[LDA] GeSe2 (P3_221): V/N = 25 A^3/atom
[SevenNet-0+D3(BJ) (machine-learned potential)] BaSbCl (Cc) (remark: doubtful: it relaxed to a cell whose proportions differ from the given one's by over 8%): V/N = 37 A^3/atom
[LDA] MgZnO2 (P3m1): V/N = 11 A^3/atom
[LAK] B1 YN: V/N = 15 A^3/atom [expt.: volume 14.50 Å³/atom (diffraction)]
[RPBE+U] CaTiO3 (P4mm) (remark: doubtful: it relaxed to a cell whose proportions differ from the given one's by over 8%): V/N = 14 A^3/atom [expt.: CaTiO3 (Pnma): volume 11.17 Å³/atom (298 K, diffraction)]
[PBE] GdInGa2O6 (Cm): V/N = 13 A^3/atom
[r²SCAN] Cs2AuPI6 (P4/mmm): V/N = 39 A^3/atom
[r²SCAN] NbMoPt6 (P-6m2), -2% [0001] uniaxial strain: V/N = 15 A^3/atom
[PBE] Zr3Ta3Ga4 (Amm2): V/N = 18 A^3/atom
[PET-OMAD-S (machine-learned potential)] MoGaAs (I4mm), (110) in-plane biaxial strain of +0.8%: V/N = 15 A^3/atom
[r²SCAN] TiV2NbSi8 (Pmm2), (001) in-plane biaxial strain of +2%: V/N = 14 A^3/atom
[SevenNet-0 (machine-learned potential)] Zr2Nb4C3N3 (P3m1), (10-10) in-plane biaxial strain of -1.2%: V/N = 12 A^3/atom
[PBEsol] TiNi (Pmma), P = 9 GPa: V/N = 12 A^3/atom [expt.: TiNi (P21/m) at ambient pressure: volume 13.73 Å³/atom (diffraction)]
[PET-MAD-S 1.6 (machine-learned potential)] HfNbN2 (P-6m2): V/N = 11 A^3/atom
[PBEsol] LuTiSO6 (P312): V/N = 11 A^3/atom
[PBE+D3(BJ)] Sb4S3Te3 (C2/m): V/N = 28 A^3/atom
[r2SCAN+rVV10] Ge3Si11 (Imm2): V/N = 21 A^3/atom
[PBEsol] FeAl (Pm-3m): V/N = 12 A^3/atom [expt.: volume 12.32 Å³/atom (diffraction)]
[PBE+D3(BJ)] 2H-PbI2, (0001) in-plane biaxial strain of -1.2%: V/N = 41 A^3/atom [expt.: unstrained PbI2 (P-3m1): volume 41.79 Å³/atom (diffraction)]
[MACE-MPA-0 (machine-learned potential)] PbTi2SnSe6 (P4/mmm): V/N = 24 A^3/atom
[MACE-MPA-0 (machine-learned potential)] Ta2Nb2C3Si (R3m), -1.5% [0001] uniaxial strain: V/N = 13 A^3/atom
[PBE] AlGa2N3 (Cc), -1% [100] uniaxial strain: V/N = 11 A^3/atom
[r²SCAN] Na2V2O3S3 (R3m): V/N = 15 A^3/atom
[PBE] GaAlBN3 (P3m1): V/N = 9 A^3/atom
[PET-OMat-S (machine-learned potential)] Si2N2O (Cmc21), +1% uniaxial strain along [100]: V/N = 12 A^3/atom [expt.: unstrained Si2N2O (Cmc21): volume 11.76 Å³/atom (diffraction)]
[PET-OMat-S (machine-learned potential)] Cd2HfTiO6 (R3): V/N = 12 A^3/atom
[PBEsol] Be4SeS3 (P-43m): V/N = 15 A^3/atom
[PBEsol] L10 PtZn, (001) in-plane biaxial strain of -3.6%: V/N = 14 A^3/atom [expt.: unstrained PtZn (P4/mmm): volume 14.40 Å³/atom (diffraction)]
[PBEsol] C15 Mg2La (Fd-3m): V/N = 27 A^3/atom [expt.: volume 28.14 Å³/atom (diffraction)]
[PBEsol] BaMnO3 (P6_3cm), +0.5% [0001] uniaxial strain: V/N = 14 A^3/atom [expt.: unstrained BaMnO3 (P63cm): volume 13.46 Å³/atom (diffraction)]
[PBE] Ta2Nb3C5 (R-3m): V/N = 11 A^3/atom
[PBEsol] cubic BaZrO3: V/N = 15 A^3/atom [expt.: volume 14.73 Å³/atom (diffraction)]